Task: estimate the HSE06 result for stannite Cu₂ZnSiTe₄ (I-42m).
Answer: lattice contribution to the thermal conductivity at 300 K, maximum over all directions (Boltzmann transport, HSE06) 7.76 W m-1 K-1 and HSE06 gain in phonon thermal conductivity at 300 K on removing isotope scattering 2.5 %

Task: estimate the HSE06 result for MgScAlO₄ (R3m) (temperature: 300).
Answer: lattice contribution to the thermal conductivity at 300 K, maximum over all directions (Boltzmann transport, HSE06) 27.13 W m-1 K-1, orientation-averaged phonon thermal conductivity at 300 K excluding phonon-isotope scattering (BTE with the HSE06 hybrid functional) 24.73 W m-1 K-1, τ_4ph⁻¹/τ_tot⁻¹ for heat-carrying phonons at T = 300 K (HSE06, Boltzmann equation) 4.9 %, Λ at κ_cum/κL = 0.5 (HSE06 phonon BTE, 300 K) 76.2 nm, κ_lat (a axis, 300 K, HSE06 BTE) 27.13 W m-1 K-1 and HSE06 phonon thermal conductivity in the b direction at 300 K from Boltzmann transport theory 27.13 W m-1 K-1
In experiments on MgScAlO4 (R-3m), the thermal conductivity is 4.2 W/(m K) (295 K, laser flash).

Task: estimate the HSE06 result for zinc-blende ZnSe (F-43m) (temperature: 300).
Answer: lattice contribution to the thermal conductivity at 300 K, maximum over all directions (Boltzmann transport, HSE06) 19.22 W m-1 K-1, orientation-averaged phonon thermal conductivity at 300 K excluding phonon-isotope scattering (BTE with the HSE06 hybrid functional) 20.42 W m-1 K-1, τ_4ph⁻¹/τ_tot⁻¹ for heat-carrying phonons at T = 300 K (HSE06, Boltzmann equation) 16.0 %, Λ at κ_cum/κL = 0.5 (HSE06 phonon BTE, 300 K) 102.7 nm, κ_lat (a axis, 300 K, HSE06 BTE) 19.22 W m-1 K-1 and HSE06 phonon thermal conductivity in the b direction at 300 K from Boltzmann transport theory 19.22 W m-1 K-1
When it is measured, the thermal conductivity is 19 W/(m K) (300 K).

Q: What does HSE06 give for BiAlTeO₆ (P312) (temperature: 300)?
A: The lattice contribution to the thermal conductivity at 300 K, maximum over all directions (Boltzmann transport, HSE06) is 6.61 W m-1 K-1, the orientation-averaged phonon thermal conductivity at 300 K excluding phonon-isotope scattering (BTE with the HSE06 hybrid functional) is 6.05 W m-1 K-1, the τ_4ph⁻¹/τ_tot⁻¹ for heat-carrying phonons at T = 300 K (HSE06, Boltzmann equation) is 8.7 %, the Λ at κ_cum/κL = 0.5 (HSE06 phonon BTE, 300 K) is 15.8 nm, the κ_lat (a axis, 300 K, HSE06 BTE) is 6.61 W m-1 K-1 and the HSE06 phonon thermal conductivity in the b direction at 300 K from Boltzmann transport theory is 6.61 W m-1 K-1.

Task: estimate the HSE06 result for Ta3N5 (Cmcm).
Answer: lattice contribution to the thermal conductivity at 300 K, maximum over all directions (Boltzmann transport, HSE06) 17.88 W m-1 K-1 and HSE06 gain in phonon thermal conductivity at 300 K on removing isotope scattering 0 %

Q: What does HSE06 give for beta-NaGaO₂?
A: The lattice contribution to the thermal conductivity at 300 K, maximum over all directions (Boltzmann transport, HSE06) is 10.79 W m-1 K-1.

Task: estimate the HSE06 result for ZrTiO₄ (P2₁2₁2).
Answer: lattice contribution to the thermal conductivity at 300 K, maximum over all directions (Boltzmann transport, HSE06) 4.26 W m-1 K-1

Q: What does HSE06 give for KPt₂Se₃ (R-3m)?
A: The lattice contribution to the thermal conductivity at 300 K, maximum over all directions (Boltzmann transport, HSE06) is 3.69 W m-1 K-1.